Computed values

tetragonal zircon BiVO4 [I4_1/amd, tetragonal]
functional: DD-r2SCANH
calculated bandgap energy: 4.23 eV

intermetallic Ca8Zn6CdSn [Cmmm, orthorhombic]
functional: vdW-DF2
calculated bandgap energy: 0.00 eV

C10H8N2S2 [P2_1/c, monoclinic]
functional: HSE06+D3
calculated bandgap energy: 3.78 eV

barium gallium silver oxide (Ba2GaAgO4) [P4/mmm, tetragonal]
functional: HSEsol
calculated bandgap energy: 2.60 eV

Ta3WTi2C6 [P-3m1], +1% uniaxial strain along [11-20], other dimensions held
functional: HSE06
calculated bandgap energy: 0.00 eV

intermetallic HfPd4Al3 [R-3m, rhombohedral], (0001)-plane biaxial strain: -3%
functional: HSE06
calculated bandgap energy: 0.00 eV

barium gallium aluminum germanide (Ba2Ga3Al4Ge) [P-4m2, tetragonal], (001)-plane biaxial strain: +1.5%
functional: HSE06
calculated bandgap energy: 0.00 eV

monoclinic ZrO2 [P2_1/c, monoclinic], +2.25% shear, axes [100] and [010]
functional: MN15
calculated bandgap energy: 7.02 eV
experiment: unstrained ZrO2 (P21/c): band gap = 5.5 eV